Computed values

With DFT (PBE), we obtain for Mg<sub>3</sub>Cd<sub>3</sub>Zn<sub>2</sub>O<sub>8</sub> (Pmm2) (-1.5% (001) biaxial strain) a V/N of 11.2 A^3/atom.
Calculations on SnGeSSe<sub>3</sub> (P3m1) with PET-OMat-S+D3(BJ) (machine-learned potential) yield a C44 of 9.05 GPa and a polycrystalline Poisson's ratio ν (Hill average) of 0.301.
Calculations on a nanosheet of GeSb<sub>2</sub>S<sub>4</sub> with DFT (PBE) (remark: doubtful: the gap is so narrow that the bands may be crossed or inverted) yield a calculated lowest direct band-gap energy E<sub>dir</sub> of 0.395 eV.
With SCAN, we obtain for LaMnPb2 (I4/mmm) (remark: not the ground state) a net magnetic moment μ of 1.08 μ_B/atom.
With DFT (PBE), we obtain for CoNiGeSi (P2<sub>1</sub>) a smallest first-neighbour distance of germanium of 2.394 Å and a maximum distance from Ge to its first-shell neighbors of 2.879 Å.
Calculations on NbMoCo<sub>6</sub> (P-6m2) with PET-OMat-S (machine-learned potential) yield a C44 of 102.0 GPa, a polycrystalline Poisson's ratio ν (Hill average) of 0.282, a longitudinal acoustic velocity (polycrystalline average) of 6.256 km s⁻¹, a transverse elastic wave velocity in the polycrystal of 3.446 km s⁻¹ and a Debye temperature Θ<sub>D</sub> from the average sound velocity of 502.9 K.
Calculations on indium monosulfide (P6<sub>3</sub>/mmc) with PBE+D3(BJ) yield a V/N of 26.1 A^3/atom. Experimentally, InS (Pnnm) has a volume of 23.29 Å³/atom (diffraction).
With DFT (PBEsol), we obtain for delta′-niobium nitride a density of electronic states g(E) within roughly 0.2 eV on either side of the Fermi level of 0.292 states/eV per atom, a mean magnitude of the group velocity on the Fermi surface of 4.569 10⁵ m/s, a Voigt–Reuss–Hill shear modulus of 191.7 GPa, an E<sub>VRH</sub> of 482.3 GPa, a C11 of 495.4 GPa and a C12 of 278.1 GPa. In experiments on NbN (hexagonal epsilon-NbN, P63/mmc), the shear modulus is 200.5 GPa (ceramic, 300 K, ultrasonic interferometry). In experiments on NbN (hexagonal), the Young's modulus is 480 GPa.
With DFT (PBE), we obtain for TaCu (P6<sub>3</sub>/mmc) an a-axis lattice constant of 4.032 Å, a c lattice constant of 4.687 Å, a mass density of 12.31 g/cm3, an average nearest-neighbor distance of 2.475 Å and a minimum distance from Cu to any other atom of 2.343 Å.
With DFT (PBEsol), we obtain for NaCl-type lanthanum nitride a mass density of 7.003 g/cm3, an average nearest-neighbor distance of 2.627 Å, an a-axis lattice constant of 5.254 Å and an average of the 6 shortest interatomic distances from the N site of 2.627 Å. Measurements on it find a density of 6.73 g/cm³ (cubic, 298 K) and a = 5.3 Å (NaCl type).
With SevenNet-0 (machine-learned potential), we obtain for Sr<sub>2</sub>TiRuO<sub>6</sub> (I4/m) (remark: without LO-TO splitting) a top zone-centre optical mode of 727 cm-1.
With DFT-LDA, we obtain for BaMn<sub>2</sub>P<sub>2</sub> (P-3m1) a V/N of 17.9 A^3/atom. Measurements on BaMn2P2 (I4/mmm) find a volume of 21.29 Å³/atom (diffraction).
Calculations on YGa<sub>2</sub>N<sub>3</sub> (Cm) (pressurized to 5 GPa) with HSE06@PBE yield a calculated lowest direct band-gap energy E<sub>dir</sub> of 2.629 eV.
With PBE+D3(BJ), we obtain for W<sub>4</sub>S<sub>7</sub>Te (Cm) ([100] axis strained uniaxially by -0.8%) a maximum distance from Te to its first-shell neighbors of 2.707 Å and an average lateral strain of 0.168 %.
With PBE0@PBE, we obtain for hafnium tetrachloride (P2/c) (-0.75% (001) biaxial strain) a calculated electronic band gap of 6.18 eV.
With DFT (PBE), we obtain for TaVO<sub>5</sub> (Pm) a smallest first-neighbour distance of vanadium of 1.655 Å and a maximum distance from V to its first-shell neighbors of 1.655 Å.
With DFT (PBE), we obtain for BaTi<sub>3</sub>O<sub>6</sub> (P4/mmm) a net magnetic moment μ of 0.17 μ_B/atom.
Calculations on manganese telluride (P6<sub>3</sub>/mmc) with DFT (PBEsol) yield a mean magnitude of the group velocity on the Fermi surface of 3.193 10⁵ m/s and a largest local spin magnetic moment μ<sub>spin</sub> of 3.577 μB. Measurements on it find an ordered moment of 4.62 μB (for Mn, at 2 K, by neutron diffraction, on a single crystal).
Calculations on TaW<sub>2</sub>MoP<sub>4</sub> (Cm) (-0.8% (001) biaxial strain) with PET-OMAD-S (machine-learned potential) yield an energy relative to the unstrained structure of 2.753 meV/atom and an average of the two in-plane principal stresses (tension taken as positive) of -3.810 GPa.
Calculations on InScO<sub>3</sub> (C2/m) with SevenNet-0 (machine-learned potential) yield a V/N of 13.1 A^3/atom.
Calculations on KLaTi<sub>2</sub>O<sub>6</sub> (P4/mmm) with r2SCANh yield a calculated lowest direct band-gap energy E<sub>dir</sub> of 3.268 eV.
Calculations on CdHg2S3 (Imm2) with MACE-MPA-0 (machine-learned potential) yield a V/N of 26.9 A^3/atom.
Calculations on In3AgSn (Cm) with DFT (PBEsol) yield a V/N of 23.7 A^3/atom.
Calculations on WMo3S4Se4 (P3m1) (+2% biaxial strain in the (0001) plane) with WC yield a calculated electronic band gap of 0.18 eV.